DFT results

FeCo4Ni4 (space group I4/mmm) by PET-OMat-S (machine-learned potential) => G$_{VRH}$ 86.44 GPa, Hill Young's modulus E$_{H}$ 223.9 GPa, C$_{11}$ 332.9 GPa, C$_{12}$ 64.66 GPa, C$_{13}$ 150.9 GPa, C$_{33}$ 238.0 GPa
rhombohedral GePTe$_{3}$ (space group No. 148) by MACE-MPA-0+D3(BJ) (machine-learned potential) => G$_{VRH}$ 13.66 GPa, Hill Young's modulus E$_{H}$ 35.73 GPa, C$_{11}$ 58.40 GPa, C$_{12}$ 24.96 GPa, C$_{13}$ 15.39 GPa, C$_{33}$ 51.93 GPa
MgSn4Te5 (space group I4/m) by SOGGA => G$_{VRH}$ 26.97 GPa, Hill Young's modulus E$_{H}$ 68.43 GPa, C$_{11}$ 118.0 GPa, C$_{12}$ 26.48 GPa, C$_{13}$ 6.51 GPa, C$_{33}$ 129.2 GPa
tetragonal Rh$_{4}$NiAuZn$_{6}$ (space group No. 139) by MACE-MPA-0 (machine-learned potential) => G$_{VRH}$ 54.84 GPa, Hill Young's modulus E$_{H}$ 146.6 GPa, C$_{11}$ 254.2 GPa, C$_{12}$ 63.49 GPa, C$_{13}$ 128.8 GPa, C$_{33}$ 194.0 GPa
CO$_{2}$-III (space group No. 64) by rVV10 => G$_{VRH}$ 4.78 GPa, Hill Young's modulus E$_{H}$ 12.41 GPa, energy relative to the Pnma phase -3.66 meV per atom, isotropic Poisson ratio (VRH) 0.298 [experiment: CO2 (Pa-3): Poisson's ratio = 0.26 (80 K); CO2 (solid, Pa-3): Young's modulus = 13.12 GPa (80 K)]
Na2Hg2AsP (space group P-4m2) by PET-OMAD-S (machine-learned potential) => G$_{VRH}$ 21.15 GPa, Hill Young's modulus E$_{H}$ 54.77 GPa, C$_{11}$ 72.27 GPa, C$_{12}$ 32.44 GPa, C$_{13}$ 28.46 GPa, C$_{33}$ 76.72 GPa
orthorhombic Hg$_{2}$SnSiP$_{4}$ (space group No. 40) by PET-MAD-S 1.6+D3(BJ) (machine-learned potential) => G$_{VRH}$ 31.84 GPa, Hill Young's modulus E$_{H}$ 83.17 GPa, maximum phonon frequency at Γ (simulation cell) 502.6 1/cm, energy difference ΔE with respect to the I-4 ordered configuration 32.46 meV per atom, isotropic Poisson ratio (VRH) 0.306, longitudinal sound speed in the polycrystalline material 4.327 km s⁻¹
ordered Cs<sub>2</sub>Se<sub>0.25</sub>S<sub>0.25</sub>Te<sub>0.5</sub> (space group P2/m, monoclinic) by PET-OMat-S (machine-learned potential) => G$_{VRH}$ 3.73 GPa, Hill Young's modulus E$_{H}$ 10.05 GPa, isotropic Poisson ratio (VRH) 0.345, longitudinal sound speed in the polycrystalline material 2.092 km s⁻¹, polycrystalline shear wave velocity 1.017 km s⁻¹, θ$_{D}$^el 89.58 K
monoclinic Mo$_{2}$ZrTiSi$_{4}$ (space group No. 6) by PET-OMAD-S (machine-learned potential) => G$_{VRH}$ 98.41 GPa, Hill Young's modulus E$_{H}$ 248.8 GPa, isotropic Poisson ratio (VRH) 0.264, longitudinal sound speed in the polycrystalline material 7.009 km s⁻¹, polycrystalline shear wave velocity 3.968 km s⁻¹, θ$_{D}$^el 536.0 K
tetragonal Pu$_{3}$Ga (space group No. 99) by PET-OMat-S (machine-learned potential) => G$_{VRH}$ 34.91 GPa, Hill Young's modulus E$_{H}$ 85.33 GPa, C$_{11}$ 137.9 GPa, C$_{12}$ 23.82 GPa, C$_{13}$ 33.84 GPa, C$_{33}$ 49.96 GPa
rhombohedral perovskite LaAlO$_{3}$ by GGA-PBEsol => G$_{VRH}$ 48.37 GPa, Hill Young's modulus E$_{H}$ 134.1 GPa, C$_{13}$ 96.95 GPa, C$_{33}$ 405.7 GPa, C$_{44}$ 97.24 GPa [experiment: C13 = 93 GPa (Brillouin scattering and ultrasound), C33 = 411 GPa (Brillouin scattering and ultrasound), C44 = 121 GPa (Brillouin scattering and ultrasound)]
Cd3Pb2Se3TeS (space group Cm) by PET-OMat-S (machine-learned potential) => G$_{VRH}$ 3.57 GPa, Hill Young's modulus E$_{H}$ 10.33 GPa, isotropic Poisson ratio (VRH) 0.445, longitudinal sound speed in the polycrystalline material 2.547 km s⁻¹, polycrystalline shear wave velocity 0.801 km s⁻¹, θ$_{D}$^el 83.64 K